We ran SevenNet-0 (machine-learned potential) on Fe3Se3S [R-3m] (remark: without LO-TO splitting) and found that its maximum zone-center phonon frequency (no LO-TO splitting) is 268 cm⁻¹. When cubic TiNiCu₂ [F4̄3m] is calculated with HSE06 hybrid DFT (remark: without LO-TO splitting), the maximum zone-center phonon frequency (no LO-TO splitting) is 259 cm⁻¹. We ran PET-OMat-S (machine-learned potential) on tetragonal Sn₂PbBi₂ [I4/mmm] (remark: without LO-TO splitting) and found that its maximum zone-center phonon frequency (no LO-TO splitting) is 130 cm⁻¹. We ran PET-OMAD-S (machine-learned potential) on V3Ag [Pm-3m] (remark: without LO-TO splitting) and found that its maximum zone-center phonon frequency (no LO-TO splitting) is 279 cm⁻¹. We ran GGA-PBEsol on orthorhombic YGa₃Al₂N₆ [C222] (remark: without LO-TO splitting) and found that its maximum zone-center phonon frequency (no LO-TO splitting) is 699 cm⁻¹. When cubic Ni₄CuSe₈ [F4̄3m] is calculated with PET-OMat-S (machine-learned potential) (remark: without LO-TO splitting), the maximum zone-center phonon frequency (no LO-TO splitting) is 266 cm⁻¹. We ran MACE-MPA-0 (machine-learned potential) on rhombohedral Sn₃PtS₇Te [R3m] (remark: without LO-TO splitting) and found that its maximum zone-center phonon frequency (no LO-TO splitting) is 328 cm⁻¹. When rhombohedral CoAgBi₆ [R3̄] is calculated with r2SCAN meta-GGA (remark: without LO-TO splitting), the maximum zone-center phonon frequency (no LO-TO splitting) is 183 cm⁻¹. We ran GGA-PBEsol on tetragonal RuPt₄Zn [P4/mmm] (remark: without LO-TO splitting) and found that its maximum zone-center phonon frequency (no LO-TO splitting) is 227 cm⁻¹. We ran r2SCAN meta-GGA on MgSiO3 [Pbca] (+3% shear strain between [010] and [001]) (remark: without LO-TO splitting) and found that its maximum zone-center phonon frequency (no LO-TO splitting) is 1152 cm⁻¹. Measurements on unstrained MgSiO3 (Pbca) find a highest zone-centre phonon of 1152 cm⁻¹ (60 K, polarised infrared reflectance). We ran optB88-vdW on rhombohedral COTe [R3m] (remark: doubtful: the differences between the cells may be largely numerical noise or rounding; without LO-TO splitting) and found that its maximum zone-center phonon frequency (no LO-TO splitting) is 1867 cm⁻¹. We ran PET-OMat-S (machine-learned potential) on monoclinic Au₂Ni₂In₂BiSb [Pm] (remark: without LO-TO splitting) and found that its maximum zone-center phonon frequency (no LO-TO splitting) is 217 cm⁻¹. We ran PET-MAD-S 1.6 (machine-learned potential) on SrCu5Te6 [C2/m] (remark: without LO-TO splitting) and found that its maximum zone-center phonon frequency (no LO-TO splitting) is 232 cm⁻¹. When rhombohedral Ag₂InBiI₆ [R3] is calculated with r2SCAN meta-GGA (remark: without LO-TO splitting), the maximum zone-center phonon frequency (no LO-TO splitting) is 128 cm⁻¹. When FePt6Pd [Pmm2] is calculated with EAM (force field) (remark: without LO-TO splitting), the maximum zone-center phonon frequency (no LO-TO splitting) is 220 cm⁻¹. We ran GGA-PBEsol on Ga3PAs2 [I-4m2] (remark: without LO-TO splitting) and found that its maximum zone-center phonon frequency (no LO-TO splitting) is 348 cm⁻¹. When tetragonal LaNiAs₂ [P4/nmm] is calculated with GGA-PBEsol (remark: without LO-TO splitting), the maximum zone-center phonon frequency (no LO-TO splitting) is 243 cm⁻¹. When Ca3Ag3BiP2 [P-6] is calculated with PET-MAD-S 1.6 (machine-learned potential) (remark: without LO-TO splitting), the maximum zone-center phonon frequency (no LO-TO splitting) is 236 cm⁻¹. We ran PET-OMat-S (machine-learned potential) on tetragonal NiCu₄Ag₄ [I4/mmm] (remark: without LO-TO splitting) and found that its maximum zone-center phonon frequency (no LO-TO splitting) is 202 cm⁻¹. When w-indium(III) nitride (+2.25% biaxial strain in (0001), no Poisson relaxation) is calculated with GGA-PBEsol (remark: without LO-TO splitting), the maximum zone-center phonon frequency (no LO-TO splitting) is 528 cm⁻¹. Experiment gives InN (F-43m) a highest zone-centre phonon of 457 cm⁻¹ (film, Raman scattering). When trigonal Al₂TeO₆ [P3̄1m] is calculated with GGA-PBEsol (remark: without LO-TO splitting), the maximum zone-center phonon frequency (no LO-TO splitting) is 749 cm⁻¹. When Rb2AgCl [Cmcm] is calculated with SevenNet-0 (machine-learned potential) (remark: without LO-TO splitting), the maximum zone-center phonon frequency (no LO-TO splitting) is 153 cm⁻¹. When Ti9Mn3CN2 [P-3m1] is calculated with MACE-MPA-0 (machine-learned potential) (remark: without LO-TO splitting), the maximum zone-center phonon frequency (no LO-TO splitting) is 632 cm⁻¹. When an ultrathin sheet of Bi₂O₂ClBr (in-plane εxx = εyy = +2%) is calculated with r2SCAN meta-GGA (remark: without LO-TO splitting), the maximum zone-center phonon frequency (no LO-TO splitting) is 515 cm⁻¹.